Sc5Ga3 intermetallic (space group P63/mcm) / r²SCAN+D3 / volume: 20.6 Å³/atom
Ni3Ti-type Pd3Ti / r²SCAN-L / volume: 15.0 Å³/atom; vs lab value: Pd3Ti (Pm-3m): volume 13.94 Å³/atom (diffraction)
A15 AuZr3 / HSE06+D3 / volume: 19.7 Å³/atom; vs lab value: volume 20.64 Å³/atom (diffraction)
CdCs2Ge3S8 (space group P212121) / RPBE (remark: it relaxed far from the starting structure) / volume: 35.9 Å³/atom; vs lab value: volume 28.32 Å³/atom (293 K, diffraction)
hexagonal Na3Sb (space group P63/mmc) / HSE06+D3 / volume: 26.6 Å³/atom; vs lab value: volume 29.48 Å³/atom (diffraction)
cesium erbium zinc selenide (CsErZnSe3) (space group Cmcm) / AM05 / volume: 29.6 Å³/atom; vs lab value: volume 29.45 Å³/atom (153 K, diffraction)
hexagonal P4O10 (space group R3c) / r²SCANh / volume: 17.2 Å³/atom; vs lab value: volume 14.48 Å³/atom (diffraction)
gadolinium gallium oxide (Gd3Ga5O12) (space group Ia-3d) / DFT (PBE) / volume: 12.3 Å³/atom; vs lab value: volume 11.87 Å³/atom (diffraction)
BiCsGeS4 (space group P21/c) / DFT (r2SCAN) / volume: 29.9 Å³/atom; vs lab value: volume 28.72 Å³/atom (153 K, diffraction)
half-Heusler BiLuPt / HSEsol / volume: 23.5 Å³/atom
CsO12Se2Ta3 (space group P-3m1) / r²SCANh / volume: 15.7 Å³/atom; vs lab value: volume 15.47 Å³/atom (293 K, diffraction)
cobalt sulfide (CoS2) (space group Pa-3) / DFT-LDA / volume: 12.7 Å³/atom; vs lab value: volume 14.16 Å³/atom (295 K, diffraction)